Simulation summary

## NaAgYInI6 in R3, +1% biaxial strain in the (0001) plane
HSE06 results
volume: 41.0 Å³ per atom

## Hf2AuC in R3m
HSE06 results
volume: 16.5 Å³ per atom

## In3GaAs3Sb in Pm, monoclinic, uniaxial [001] strain of -0.75%
SOGGA11 results
volume: 28.9 Å³ per atom

## Mg2CdZn2O5 in R3m, rhombohedral
PET-OMat-S (machine-learned potential) results
volume: 13.2 Å³ per atom

## PdNi2Ge4 in R-3m, rhombohedral, ε_biax = +3% in the (0001) plane
PET-OMat-S (machine-learned potential) results
volume: 16.3 Å³ per atom

## LuAgO in P4/nmm
SevenNet-l3i5 (machine-learned potential) results
volume: 17.9 Å³ per atom

## yttrium niobate in C2/m, monoclinic
r²SCAN results
volume: 15.3 Å³ per atom
experiment: YNbO4 (C2/c): volume = 12.36 Å³/atom (diffraction)

## ScHfRh2 in Fm-3m, cubic
SevenNet-l3i5 (machine-learned potential) results
volume: 17.3 Å³ per atom

## K2SiAs2 in Ibam
rev-vdW-DF2 results
volume: 29.8 Å³ per atom

## ordered In0.5Ga0.5Te in R-3m, rhombohedral
PET-MAD-S 1.6 (machine-learned potential) results
volume: 27.7 Å³ per atom

## Ga3AsSb2 in P3m1, at 2 GPa
PBEsol results
volume: 25.7 Å³ per atom

## Nb8Ni3Ru in C2/m, monoclinic, ε_biax = -3% in the (001) plane
HSE06 results
volume: 15.2 Å³ per atom